DFT results

crystal & space group & case & functional & remark & result & observed \\
\hline
Ti4Ir3RhSb4 & P-43m & - & r²SCAN & - & formation energy per atom -0.96 eV atom⁻¹ & - \\
PbS (lead sulfide) & P2$_{1}$/m & - & GGA-PBEsol & doubtful & static dielectric constant ε$_{0}$ 36.0 & PbS (rock salt, Fm-3m): static permittivity 170 (low-frequency) \\
Cd$_{2}$ZnTe$_{3}$ & Cmc2$_{1}$ & - & PET-OMat-S (machine-learned potential) & - & lowest zone-center optical phonon frequency (negative if imaginary) 27.29 1/cm; κ$_{l}$,avg (300 K) 3.396 W/m-K; average κ$_{L}$ at 300 K (isotopically pure) 3.441 W/m-K & - \\
TiMo$_{2}$Al$_{9}$ & Fmmm & - & GGA-PBEsol & - & cell volume per atom 15.0 Å3/atom & - \\
cristobalite-type PNO & I2$_{1}$2$_{1}$2$_{1}$ & - & LDA & - & formation energy per atom -1.46 eV atom⁻¹ & PNO (alloy, I-42d): formation enthalpy -371.7 kJ/mol (298 K, high-temperature solution calorimetry in sodium molybdate melt) \\
W$_{2}$RuNi & Pmm2 & +1% uniaxial deformation along [001] & GGA-PBEsol & without LO-TO splitting & top zone-centre optical mode 239 1/cm & - \\
In2PbGeTe2 & Cm & +1% biaxial strain in the (001) plane & rVV10 & - & longest Ge–neighbour distance in the first coordination sphere 2.774 Å; strain along the (001) plane normal -0.662 % & - \\
MgHfIrRh & F$\bar{4}$3m & - & TPSS & - & density of states within about 0.2 eV of the Fermi energy 0.220 states/eV per atom; Fermi velocity averaged over the Fermi surface 4.148 10⁵ m/s & - \\
NbGa & Cmcm & -1% biaxial strain in the (010) plane & HSE & doubtful: the average over energy may be far from the value at the Fermi level itself, and can even change the other way & density of states within about 0.2 eV of the Fermi energy 0.189 states/eV per atom & - \\
Cs2LiSbCl6 & Fm-3m & at the lattice parameters of Cs2LiYCl6 & LDA & - & calculated minimum vertical band gap 3.198 eV & - \\
V$_{2}$MoCu & Fm$\bar{3}$m & - & GGA-PBEsol & doubtful & electron-phonon coupling parameter 0.794; electron mean free path λ (300 K) 1.466 nm & - \\
Ca3Hf2ZrN6 & C2/m & - & HSE & - & calculated band gap E$_{g}$ 1.43 eV & - \\